Computed values

Within HSE06 hybrid DFT, CuAu-ordered CuAlS2 is found to have a calculated min. direct gap of 2.808 eV. In experiments on CuAlS2 (chalcopyrite, I-42d), the band gap is 3.46 eV.

CsRbSn2F6 [No. 6] (in the unit cell of CsRbGe2F6) was studied in TASK, where its calculated min. direct gap equals 3.154 eV.

Ba3SSe2 [No. 71] was studied in HSE06 hybrid DFT, where its calculated min. direct gap equals 3.100 eV.

Within HSE12, Cs2Sr2PBi [No. 99] (+1.5% biaxial strain parallel to (100)) is found to have a calculated min. direct gap of 1.594 eV.

Within HSE12, double perovskite Cs2NaYI6 [Fm-3m] is found to have a calculated min. direct gap of 4.563 eV. When Cs2NaYI6 (P21/c) is measured, the optical gap is 3.65 eV (powder, diffuse reflectance).

Within M06-2X, In2SnS [I-42d] (-1.5% biaxial strain in the (001) plane) is found to have a calculated min. direct gap of 2.622 eV.

Within HSE06 hybrid DFT, Ca4GeSe5 [No. 79] is found to have a calculated min. direct gap of 2.958 eV and an orientationally averaged effective hole mass (harmonic average) of 0.652 m_e.

Within HSE12s, Mg2HfGeSe6 [No. 146] is found to have a calculated min. direct gap of 0.855 eV.

InHCl [No. 139] was studied in mBJ, where its calculated min. direct gap equals 3.438 eV.

Within DD-RSH-CAM, FrCdCl3 [No. 221] (applied [110]–[001] shear of +0.75%) is found to have a calculated min. direct gap of 5.142 eV.

Within MGGAC, rock-salt BaO [No. 225] (applied [001]–[110] shear of +3%) is found to have a calculated min. direct gap of 2.480 eV. Measurements on unstrained BaO (NaCl type, Fm-3m) find a smallest direct gap of 3.98 eV (single crystal, 2 K, direct gap at X point).

Within HSE06 hybrid DFT, CsSr2F5 [I4/mmm] is found to have a calculated min. direct gap of 7.923 eV.

Within PBE0-1/3, ordered Hg0.75Zn0.25Te [No. 6] (-3.6% [100] uniaxial strain, lateral dimensions fixed) is found to have a calculated min. direct gap of 1.744 eV.

Ba2AlTaO6 [Fm-3m] was studied in B1WC, where its calculated min. direct gap equals 5.068 eV.

Within HISS, Cs2TeBr4I2 [No. 139] is found to have a calculated min. direct gap of 2.811 eV, an orientationally averaged effective hole mass (harmonic average) of 0.970 m_e, a modulus of rigidity (Hill average) of 4.91 GPa, a Hill Young's modulus EH of 12.41 GPa, a ν_VRH of 0.262 and a longitudinal sound velocity vl (polycrystalline) of 1.871 km/s.

ordered Mg0.2Cd0.8Te [No. 119] was studied in SCAN, where its calculated min. direct gap equals 1.247 eV.